Formula  Space group  Method  Volume [Å³ per atom]  lab value
CsHoTe3Zn  Cmcm  r2SCANh  36.5  volume 35.31 Å³/atom (153 K, diffraction)
Ba2Cu3NaS5  C2/m  DFT-r2SCAN  21.5  volume 21.12 Å³/atom (150 K, diffraction)
hP12-WB2  P63/mmc  BLYP  9.5  volume 8.91 Å³/atom (diffraction)
B19 MoPt  -  MACE-MPA-0 (a learned potential that was trained on PBE), at its own relaxed structure and not DFT's  15.2  -
CaMn2O4 marokite  -  BLYP  11.9  volume 10.84 Å³/atom (280 K, diffraction)
MnPt (platinum manganese)  P4/mmm  LAK  15.5  volume 13.79 Å³/atom (diffraction)
AlB2-type uranium diboride  -  DFT-r2SCAN  11.2  volume 11.28 Å³/atom (diffraction)
inverse spinel nickel ferrite  Imma  DFT-HSE06  10.3  -
GdH2NO5  P21  rVV10  10.1  volume 10.11 Å³/atom (296 K, diffraction)
AsRb3S11Ta2  Cc  PBE0  28.1  volume 25.67 Å³/atom (100 K, diffraction)
Heusler Rh2CuSn  Fm-3m  vdW-DF3-opt2  14.7  volume 14.51 Å³/atom (diffraction)
delafossite CrO2Pd  -  DFT-r2SCAN  11.2  -